[MACE-MPA-0+D3(BJ) (machine-learned potential)] RbCdInI₄Br₂ (C2, no. 5): formation energy = -1.14 eV/atom
[r2SCAN] Ti₄SnSiN₂ (P-6m2, no. 187), chlorine substituting for nitrogen (ClN), 1 in 8 (remark: doubtful): cell length c = 13.17 Å
[PBEsol] PdNiSb (110) surface (F-43m, no. 216), 6.2 Å film: surface energy per unit area = 1.25 J m⁻²
[r2SCAN+rVV10] ZnVO₃ (Cmcm, no. 63) (remark: doubtful: it includes the strain energy of another functional's geometry): formation energy = -2.24 eV/atom
[r2SCAN] MgCuIn₄ (I4/mcm, no. 140), neutral indium-site vacancy (VIn), 24-atom cell: electronic DOS in a window of about ±0.4 eV centered on the Fermi energy = 0.349 states/eV per atom
[PET-OMAD-S (machine-learned potential)] BaSe₃ (Cmcm, no. 63): cell volume per atom = 32.5 Å^3/atom; vs expt.: BaSe3 (P-421m): volume 28.15 Å³/atom (diffraction)
[PBEsol+DMFT] CoPt2Ni (Pmm2), (110) surface, 6.5 Å film: largest persistent d-electron local moment in the paramagnet = 1.731 μ_B, maximum short-time (τ = 0) d-shell moment = 1.980 μ_B
[PBEsol] ScAl₂ (Cmmm, no. 65), neutral aluminum-site vacancy (VAl), 72-atom cell, Al-rich (remark: doubtful): formation energy E_f = 1.52 eV
[HSE06] Ru₃Pt₂Ag (010) surface (Cm, no. 8), 5.4 Å film: work function = 4.90 eV
[r2SCAN] ordered Mg₀.₅Cd₀.₅O (010) surface (Pmmn, no. 59), 4.5 Å film: E_vac − E_CBM = 3.29 eV
[r2SCAN] BaTiPt (P4/nmm, no. 129), nickel substituting for platinum (NiPt), 1 in 8: electronic DOS in a window of about ±0.4 eV centered on the Fermi energy = 1.062 states/eV per atom
[PBEsol] MgVRuCo (F-43m, no. 216), neutral magnesium-site vacancy (v_Mg), 32-atom cell, from the pure elements: formation energy E_f = 2.08 eV
[PBEsol] Sr₃Cu₂O₅ (Immm, no. 71): electronic DOS in a window of about ±0.4 eV centered on the Fermi energy = 0.193 states/eV per atom
[PBEsol] La₅Tl₃ (C2/c, no. 15): a = 14.12 Å, b-axis length = 12.67 Å, cell length c = 6.249 Å
[PBEsol] K₃TiNb₂O₉ (P-3m1, no. 164), neutral potassium-site vacancy (VK) (site 2 of 2), 30-atom cell: electronic DOS in a window of about ±0.4 eV centered on the Fermi energy = 0.457 states/eV per atom
[N12] MnCoPtAl (F-43m), neutral Al vacancy, 32-atom cell, from the pure elements (remark: doubtful: it includes the strain energy of another functional's geometry): formation energy E_f = 3.63 eV
[r2SCAN] Co₈Pt₃ (100) surface (C2/m, no. 12), 11.7 Å film: surface energy per unit area = 2.42 J m⁻²
[HSE06] Co₃Zn (11-20) surface (P-6m2, no. 187), 5.0 Å film (remark: doubtful: the cells may be in different spin or electronic states, so their differences needn't come from the stated change): electronic DOS in a window of about ±0.2 eV centered on the Fermi energy = 0.204 states/eV per atom, spin polarization P close to the Fermi level = 13.43 %, max. atomic spin moment ms = 2.159 μ_B
[HSE06] InSn₅Ge₆Si₄ (P1, no. 1), close pair: calculated HOMO-LUMO gap = 0.000 eV
[r2SCAN] GaAlAsSb (P3m1, no. 156): a = 4.183 Å, cell length c = 20.53 Å
[PBEsol] RhGe (Pnma), (001) surface, 12.9 Å film: surface energy per unit area = 1.80 J m⁻²
[PBEsol] NbIrNi4 (F-43m), neutral Nb-on-Ir antisite, 24-atom cell: average displacement of first-nearest-neighbor atoms away from the defect site = 0.014 Å, maximum displacement of a host atom from its unrelaxed position = 0.124 Å
[BEEF-vdW] Y₂Ga₂Se (C2/m, no. 12): calculated band gap = 0.00 eV
[SevenNet-0 (machine-learned potential)] Sr3SiO (Pnma), (001) surface, 3.5 Å film (remark: doubtful): surface energy per unit area = 0.53 J m⁻²
[HSE06] Hf₃Cr₂C₂N₃ (R3m, no. 160), phosphorus substituting for nitrogen (PN) (site 1 of 3), 1 in 12: max. atomic spin moment ms = 2.611 μ_B
[PBEsol] La₂O (110) surface (P4/mmm, no. 123), 7.7 Å film (remark: doubtful): electronic DOS in a window of about ±0.2 eV centered on the Fermi energy = 0.740 states/eV per atom
[SevenNet-0 (machine-learned potential)] Ti₂MnFeRh₂Al₂ (P-4m2, no. 115), neutral iron-on-manganese antisite (FeMn), 32-atom cell, from the pure elements: formation energy E_f = -0.31 eV
[r2SCAN] Mg₃RhCu₂ (110) surface (P4/mmm, no. 123), 6.6 Å film (remark: doubtful): electronic DOS in a window of about ±0.2 eV centered on the Fermi energy = 0.316 states/eV per atom
[HSE06+D3(BJ)] CuS₂C₂O₆F₆ (P-1, no. 2), two-dimensional crystal, 1 layer (remark: doubtful): electron effective mass m* = 4.89 m₀
[HLE17] BeZn₂SSe₂ (Imm2, no. 44): hole effective mass mh* harmonically averaged over directions = 0.469 m₀
[SevenNet-0 (machine-learned potential)] 1T-CrTe2 (P-3m1), neutral Te vacancy, 27-atom cell, Cr-rich (remark: doubtful: it includes the strain energy of another functional's geometry): formation energy E_f = 0.91 eV
[PET-MAD-S 1.6 (machine-learned potential)] Hf₂Ni₁₂Si₇ (P-3, no. 147), gallium substituting for silicon (GaSi) (6-fold site), 1 in 14: energy of substitution = 0.23 eV